DFT results

Q: What does PET-OMat-S (machine-learned potential) give for NbW4AlN6 [#156]?
A: The GH is 68.53 GPa, the VRH-averaged elastic modulus E is 189.1 GPa, the elastic tensor component C11 is 324.2 GPa, the elastic tensor component C12 is 197.9 GPa, the elastic tensor component C13 is 204.3 GPa and the elastic tensor component C33 is 564.4 GPa.

Q: What does HSEsol give for an ultrathin sheet of TaCoTe2 [#14] (2 layers)?
A: The calculated bandgap energy is 0.00 eV.

Q: What does DFT-HSE06 give for a slab model of the (110) surface of Fe4CoAl (about 8 Å thick) (remark: doubtful: the cells may be in different spin or electronic states, so their differences needn't come from the stated change)?
A: The workfunction is 4.61 eV.

Task: estimate the WC result for CaCu2GeSe4 [#121].
Answer: conduction-band effective mass 0.11 m_0

Task: estimate the v2-sregTM result for CaAgGa4 (110) [#12] (10.2 Å film) (remark: doubtful: the cells may differ in a second way, such as a distortion that only some of them made, so their differences needn't come from the stated change).
Answer: DOS within ~0.2 eV of EF 0.399 states/eV per atom

Q: What does DFT-HSE06 give for CuO2Br [#166] (remark: doubtful: it includes the strain energy of another functional's geometry)?
A: The E_form is 0.04 eV/atom.

Q: What does DFT-PBEsol give for Au2Sn3 (10-10) [#167] (8.4 Å film) (remark: doubtful)?
A: The DOS within ~0.2 eV of EF is 0.386 states/eV per atom.

Q: What does vdW-DF3-opt1 give for Y2Rh2In [#71]?
A: The DOS within ~0.2 eV of EF is 0.626 states/eV per atom.

Q: What does HSEsol give for SrAuCuGe2 (100) [#119] (8.7 Å film)?
A: The calculated bandgap energy is 0.00 eV.

Q: What does r²SCAN+rVV10 give for the (11-20) surface of CdGeTeO6 [P312] (10.1 Å film)?
A: The surface energy γ is 1.68 J m⁻².

Task: estimate the r²SCAN+rVV10 result for copper-site mercury in BaCu2O2 [#141] (1 in 12).
Answer: net spin magnetization integrated over the cell 1 μB and highest spin magnetic moment among all atomic sites 0.192 μB

Task: estimate the rev-vdW-DF2 result for oxygen-site selenium in SrRu2O6 [#162] (1 in 18) (remark: doubtful: it includes the strain energy of another functional's geometry).
Answer: substitution energy 2.56 eV

Q: What does DFT (LDA) give for yttrium-site titanium (site 1 of 3) in Y3Sc2In2N7 [#160] (1 in 9) (remark: doubtful: it includes the strain energy of another functional's geometry)?
A: The substitution energy is 0.47 eV.

Q: What does PET-OMat-S (machine-learned potential) give for iron-site cobalt in FeZn6 [#225] (1 in 4)?
A: The substitution energy is -0.17 eV.

In the lab, BaIn2O4 (monoclinic, P21/c) shows a band gap of 2.8 eV (powder, diffuse reflectance).
Q: What does PBEsol+SOC give for BaIn2O4 [#227]?
A: The calculated max. energy gap near EF is 1.532 eV and the calculated occupied-unoccupied gap is 1.532 eV.

Task: estimate the DFT-PBEsol result for the (110) surface of rock-salt SnAs [Fm-3m] (12.1 Å film).
Answer: surface energy γ 0.61 J m⁻²